{"formula": "tetragonal LaGd2In3", "sg": "#123", "xc": "r2SCAN", "remark": "without LO-TO splitting", "top zone-centre optical mode [1/cm]": 124}
{"formula": "monoclinic ordered Ge0.25Si0.75", "sg": "#10", "case": "biaxial ε∥ = -0.5%, (010) plane", "xc": "optB88-vdW", "remark": "without LO-TO splitting", "top zone-centre optical mode [1/cm]": 493, "experiment": "Ge0.25Si0.75 (diamond-type random alloy, Fd-3m): highest zone-centre phonon = 502 cm⁻¹ (film, 300 K, Raman scattering)"}
{"formula": "triclinic Sc4La3BiO12", "sg": "#1", "case": "biaxial ε∥ = -2%, (001) plane", "xc": "r2SCAN", "remark": "without LO-TO splitting", "top zone-centre optical mode [1/cm]": 715}
{"formula": "monoclinic MgSb2O6", "sg": "#12", "xc": "r2SCAN+D3(BJ)", "remark": "without LO-TO splitting", "top zone-centre optical mode [1/cm]": 822}
{"formula": "NiAs-type TiSe", "sg": "#194", "xc": "vdW-DF3-opt1", "remark": "without LO-TO splitting", "top zone-centre optical mode [1/cm]": 269}
{"formula": "AgGaSe2", "sg": "P-4m2", "xc": "PBEsol", "remark": "without LO-TO splitting", "top zone-centre optical mode [1/cm]": 259, "experiment": "AgGaSe2 (I-42d): highest zone-centre phonon = 252.1 cm⁻¹ (polarised infrared spectroscopy)"}
{"formula": "tetragonal Ca2ZnO2ClBr", "sg": "#107", "case": "in the Sr2ZnO2ClBr lattice", "xc": "GAM", "remark": "without LO-TO splitting", "top zone-centre optical mode [1/cm]": 488}
{"formula": "trigonal Mg2Ga2S2Se3", "sg": "#164", "xc": "PET-OMat-S+D3(BJ) (machine-learned potential)", "remark": "without LO-TO splitting", "top zone-centre optical mode [1/cm]": 446}
{"formula": "rhombohedral Ag3AuO2", "sg": "#166", "xc": "MACE-MPA-0 (machine-learned potential)", "remark": "without LO-TO splitting", "top zone-centre optical mode [1/cm]": 487}
{"formula": "tetragonal ordered Ga0.2Al0.8P", "sg": "#82", "case": "biaxial ε∥ = +1%, (110) plane", "xc": "PBEsol", "remark": "without LO-TO splitting", "top zone-centre optical mode [1/cm]": 430}
{"formula": "cubic SrAlF6", "sg": "#225", "case": "in the CaAlF6 lattice", "xc": "HSEsol", "remark": "without LO-TO splitting", "top zone-centre optical mode [1/cm]": 709}
{"formula": "orthorhombic Nb5Ni", "sg": "#65", "case": "biaxial ε∥ = +2%, (001) plane", "xc": "PBEsol", "remark": "without LO-TO splitting", "top zone-centre optical mode [1/cm]": 249}
{"formula": "cubic antiperovskite Ca3GeO", "sg": "Pm-3m", "xc": "BLYP", "remark": "without LO-TO splitting", "top zone-centre optical mode [1/cm]": 314}
{"formula": "TiO2-II", "sg": "#60", "case": "biaxial ε∥ = -1.5%, (001) plane", "xc": "r2SCAN", "remark": "without LO-TO splitting", "top zone-centre optical mode [1/cm]": 841, "experiment": "unstrained TiO2 (rutile, P42/mnm): highest zone-centre phonon = 24.78 THz (B2g mode, Raman scattering)"}
{"formula": "monoclinic ordered Hf0.75Zr0.25O2", "sg": "#10", "xc": "SevenNet-0+D3(BJ) (machine-learned potential)", "remark": "without LO-TO splitting", "top zone-centre optical mode [1/cm]": 748}
{"formula": "rhombohedral LaIr", "sg": "#166", "xc": "r2SCAN", "remark": "without LO-TO splitting", "top zone-centre optical mode [1/cm]": 203}
{"formula": "orthorhombic MgHg2Cd2S5", "sg": "#44", "case": "in the MgHg2Zn2S5 lattice", "xc": "r2SCAN", "remark": "without LO-TO splitting", "top zone-centre optical mode [1/cm]": 418}
{"formula": "tetragonal Si3Ge2Sn", "sg": "#119", "case": "-2.4% [001] uniaxial strain", "xc": "PBEsol", "remark": "without LO-TO splitting", "top zone-centre optical mode [1/cm]": 452}
{"formula": "orthorhombic BaCu4As2", "sg": "#65", "xc": "MACE-MPA-0 (machine-learned potential)", "remark": "without LO-TO splitting", "top zone-centre optical mode [1/cm]": 212}
{"formula": "tetragonal Mn2As", "sg": "#129", "xc": "r2SCAN", "remark": "without LO-TO splitting", "top zone-centre optical mode [1/cm]": 267}
{"formula": "HfTi3C4", "sg": "Pm-3m", "xc": "PET-OMat-S (machine-learned potential)", "remark": "without LO-TO splitting", "top zone-centre optical mode [1/cm]": 650}
{"formula": "tetragonal PtS", "sg": "#131", "case": "biaxial ε∥ = -4.5%, (100) plane", "xc": "GFN1-xTB (tight binding)", "remark": "without LO-TO splitting", "top zone-centre optical mode [1/cm]": 405}
{"formula": "trigonal K2RuO2F", "sg": "#164", "xc": "HSE06", "remark": "without LO-TO splitting", "top zone-centre optical mode [1/cm]": 495}
{"formula": "cubic MnCoPtAl", "sg": "#216", "xc": "r2SCAN", "remark": "without LO-TO splitting", "top zone-centre optical mode [1/cm]": 304}